Computed values

When RbAlSbH (No. 186) is calculated with DFT-HSE06, the density is 3.536 g/cm³, the mean distance to the nearest neighbour is 2.215 Å, the lattice constant a is 4.405 Å, the lattice constant c is 13.15 Å and the mean distance from the Sb site to its 3 nearest neighbours is 2.697 Å. We ran rVV10 on Cu2RhCo4Ni (P4/mmm) and found that its bulk modulus is 184 GPa. When MoReIrGe (F-43m) (on the lattice of MoMnIrGe) is calculated with DFT-PBEsol, the bulk modulus is 375 GPa. We ran DFT-HSE06 on Al4NAsSb2 (No. 156) (at the lattice parameters of Ga4NAsSb2) and found that its computed band gap is 0.00 eV. We ran DFT-PBEsol on Zn2TiO4 (P4322) (-0.75% biaxial strain in the (001) plane) and found that its mean electron mass is 1.55 m_e. We ran PBEsol+DMFT on La3Ru2Ge3 (No. 12) ((010) plane strained biaxially by +2%) and found that its largest lasting moment of a d shell in the paramagnet is 0.078 μB, its largest instantaneous moment of a d shell is 1.474 μB and its mass enhancement of the quasiparticles is 1.056. When ScPd2Ni (No. 123) (in the ferromagnetic phase) is calculated with WC, the density of states within about 0.4 eV of the Fermi level is 0.920 states/eV per atom, the spin polarisation near the Fermi level is -15.40 % and the largest spin moment on one atom is 0.211 μB. When ZrIn2Ga (I4/mmm) is calculated with PET-OMat-S (machine-learned potential) (remark: without LO-TO splitting), the top optical phonon is 183 cm-1. When MnAu5 (No. 59) (in the ferromagnetic phase) is calculated with DFT-PBEsol, the volume is 16.6 Å³/atom. We ran PET-OMat-S (machine-learned potential) on V4Fe5Ga (P4/mmm) and found that its energy of formation is -0.17 eV/atom. When VO2 (vanadium(IV) oxide) (No. 225) is calculated with r2SCAN+SOC, the computed band gap is 0.00 eV. When VO2 (P21/c) is measured, the band gap is 0.6 eV. We ran SCAN on SrLa2SnO6 (No. 148) and found that its volume is 15.6 Å³/atom. We ran DFT-PBEsol on InGa3Al2N6 (No. 21) ((001) plane strained biaxially by -3%) (remark: without LO-TO splitting) and found that its top optical phonon is 727 cm-1. We ran DFT-PBEsol on PdPtB (P2/m) (+0.75% biaxial strain in the (001) plane) and found that its computed band gap is 0.00 eV. We ran DFT-r2SCAN on Nb4W5 (No. 139) and found that its density of states within about 0.2 eV of the Fermi level is 0.575 states/eV per atom. We ran DFT-r2SCAN on Ti3RuRh2 (P4/mmm) (remark: doubtful: two programs disagree under PBEsol) and found that its refractive index at 589 nm is 3.897 and its extinction coefficient at 589 nm is 2.426. We ran DFT-r2SCAN on Ba3AlO4F (No. 140) (at the lattice parameters of Sr3AlO4F) and found that its computed band gap is 4.83 eV. We ran PET-OMat-S (machine-learned potential) on Sc4TiAsTe2 (No. 10) (remark: not the ground state) and found that its volume is 24.0 Å³/atom. We ran PET-OMat-S (machine-learned potential) on Mg4Pt2Ag (No. 166) and found that its lowest optical phonon at the zone centre (negative if imaginary) is 62.13 cm⁻¹. We ran DFT-r2SCAN on GaAl2P3 (No. 156) and found that its density is 2.938 g/cm³, its mean distance to the nearest neighbour is 2.365 Å, its lattice constant a is 3.864 Å, its lattice constant c is 18.93 Å and its mean distance from the P site to its 4 nearest neighbours is 2.366 Å. We ran DFT-PBEsol on Sr2IrO4 (distrontium iridium tetroxide) (No. 123) and found that its energy of formation is -1.96 eV/atom. We ran DFT-r2SCAN on CeAuGe (P63mc) and found that its spin polarisation near the Fermi level is 95.98 % and its largest spin moment on one atom is 0.763 μB. Experimentally, CeAuGe (P63mc) has an ordered moment of 1.1 μB (for Ce, neutron powder diffraction). We ran rSCAN on PdNi7Si8 (No. 8) and found that its density of states within about 0.4 eV of the Fermi level is 0.274 states/eV per atom. When InGa2Al2P5 (No. 119) is calculated with PET-OMat-S (machine-learned potential), the elastic constant C44 is 56.01 GPa, the Poisson's ratio (Hill average) is 0.255, the Vickers hardness (empirical estimate) is 6.591 GPa, the longitudinal speed of sound in a polycrystal is 6.152 km/s, the transverse speed of sound in a polycrystal is 3.526 km/s and the elastic Debye temperature is 416.8 K. We ran PET-OMat-S (machine-learned potential) on NiAuIn4 (No. 123) and found that its elastic constant C44 is 28.68 GPa, its Poisson's ratio (Hill average) is 0.305, its longitudinal speed of sound in a polycrystal is 3.286 km/s, its transverse speed of sound in a polycrystal is 1.740 km/s and its elastic Debye temperature is 205.6 K. We ran GAM on PbVO2H (No. 123) (remark: doubtful: it includes the strain energy of another functional's geometry) and found that its energy of formation is -0.87 eV/atom. We ran DFT-r2SCAN on U2Fe3Ge (No. 194) (remark: doubtful: a missing or small moment may come from starting with too little spin, or none) and found that its density of states within about 0.4 eV of the Fermi level is 1.435 states/eV per atom. We ran r2SCAN+D3(BJ) on C20H20F6O4PS12 (No. 2) (pressurized to 0.5 GPa) and found that its lattice constant a is 5.577 Å, its lattice constant b is 8.749 Å, its density is 1.990 g/cm³, its mean distance to the nearest neighbour is 1.325 Å, its shortest distance from O to its first shell of neighbours is 1.392 Å and its longest distance from O to its first shell of neighbours is 1.440 Å. Measurements on C20H20F6O4PS12 (P-1) find a = 5.781, b = 9.22, c = 15.784 Å (single crystal, 293 K, single-crystal X-ray diffraction, on the paper's own axes). When Ru2CoPt4Cu (No. 123) ((001) plane strained biaxially by -0.5%) is calculated with DFT-PBEsol (remark: doubtful), the magnetocrystalline anisotropy (positive for an easy axis) is -0.190 meV/atom. We ran LAK on WMo2SiN2 (No. 99) (remark: doubtful: it includes the strain energy of another functional's geometry) and found that its energy of formation is -0.07 eV/atom. When KB2BiO6 (No. 148) is calculated with DFT-PBEsol (remark: doubtful), the hole mass (harmonic mean over directions) is 5.269 m_e. When Ag4Ru5 (No. 139) is calculated with DFT (LDA) (remark: doubtful: it includes the strain energy of another functional's geometry), the energy of formation is 0.22 eV/atom.